Computed values

BaB6 (barium hexaboride) (Pm-3m, no. 221), under biaxial strain of -2.4% in the (110) plane | PET-OMAD-S+D3(BJ) (machine-learned potential) | lowest optical phonon frequency at Γ (imaginary shown as negative): 219.3 cm⁻¹
Zn2Cd2HgSe5 (zinc cadmium mercury selenide) (P3m1, no. 156) | DFT (PBE) | E_form: -0.54 eV/atom
ordered InSe0.5S0.5 (R3m, no. 160) | PET-OMat-S+D3(BJ) (machine-learned potential) | bulk modulus B0: 28 GPa
InGaAlSb3 (indium gallium aluminum antimonide) (P3m1, no. 156), +2% uniaxial deformation along [1-100] | DFT (PBEsol) | mean ε_trans: -0.545 %
LiBiO3 (lithium bismuthate) (R-3c, no. 167) | MACE-MPA-0 (machine-learned potential) | C44: 55.84 GPa | Hill-averaged Poisson ratio: 0.292 | vL (polycrystal): 4.955 km/s | transverse sound velocity vt of the polycrystalline aggregate: 2.685 km/s | θD^el: 384.3 K
Sn2GeSi5 (Cm), +2% uniaxial strain along [100], other dimensions held | DFT (PBEsol) | total energy per atom referenced to zero strain: 3.685 meV atom⁻¹ | axial stress under uniaxial loading (tensile positive): 2.581 GPa
Pb9Si7 (lead silicide) (Cm, no. 8) | DFT (PBEsol) | calculated band gap Eg: 0.00 eV
TaAs (tantalum arsenide) (P-6m2, no. 187) | PET-OMat-S (machine-learned potential) | C44: 174.0 GPa | Hill-averaged Poisson ratio: 0.250 | vL (polycrystal): 5.009 km/s | transverse sound velocity vt of the polycrystalline aggregate: 2.891 km/s | θD^el: 367.2 K
Pb3HfTi2O9 (lead hafnium titanium oxide) (Cmmm, no. 65), at 8 GPa | DFT (PBEsol) | volume: 12.2 A^3/atom
GaAl2N3 (gallium aluminum nitride) (P3m1, no. 156) | PET-OMat-S+D3(BJ) (machine-learned potential) | volume: 10.8 A^3/atom
wurtzite zinc sulfide, under biaxial strain of +0.75% in the (10-10) plane | SCAN | average electron effective mass: 0.19 m₀; vs experiment: unstrained ZnS (P63mc): electron mass 0.28 m_e (experimental value quoted from Madelung's 1992 compilation)
ReSSe (R3m, no. 160), lattice fixed to that of WSSe | PBE+D3(BJ) | bulk modulus B0: 40 GPa
ordered SnS0.5Se1.5 (P3m1, no. 156) | rev-vdW-DF2 | E_form: -0.33 eV/atom
Cd3Ag3AsP2 (P-6, no. 174) | DFT (PBE) (remark: doubtful: it includes the strain energy of another functional's geometry) | E_form: 0.12 eV/atom
Cu2In2SSe3 (C2, no. 5), under biaxial strain of +1.5% in the (100) plane | DFT-LDA | lattice parameter a: 12.50 Å | length of lattice vector b: 5.719 Å | c: 5.729 Å | density: 5.704 g/cm³ | nearest-neighbor distance averaged over all atoms: 2.359 Å | minimum first-shell distance around Se: 2.384 Å
LaRuSi (lanthanum ruthenium silicide) (P4/nmm, no. 129), under biaxial strain of -3% in the (001) plane | SevenNet-0 (machine-learned potential) | volume: 21.3 A^3/atom; vs experiment: unstrained LaRuSi (P4/nmm): volume 20.92 Å³/atom (diffraction)
PdNiSi2 (palladium nickel silicide) (Pmc2_1, no. 26) | DFT (PBEsol) | volume: 13.2 A^3/atom
KH2PO3S (Cm, no. 8), under biaxial strain of +0.5% in the (010) plane | DFT (PBEsol) (remark: without LO-TO splitting) | top zone-centre optical mode: 2272 cm⁻¹
HfZrO4 (P21/m) | DFT (PBE) | calculated band gap Eg: 4.34 eV
Sn2GeSiO8 (Imm2, no. 44) | WC | calculated band gap Eg: 1.10 eV
MnFeOS (R3m, no. 160) | PET-OMat-S (machine-learned potential) | lowest optical phonon frequency at Γ (imaginary shown as negative): -74.00 cm⁻¹
intermetallic MgAg2 (Cmcm, no. 63) | MACE-MPA-0 (machine-learned potential) | volume: 18.4 A^3/atom
MnFe2 (Fmmm), -4.5% biaxial strain in the (001) plane | MEAM (force field) | volume: 11.2 A^3/atom
NaBr (sodium bromide) (Fm-3m, no. 225), lattice fixed to that of NaCl | MS2 | average electron effective mass: 0.32 m₀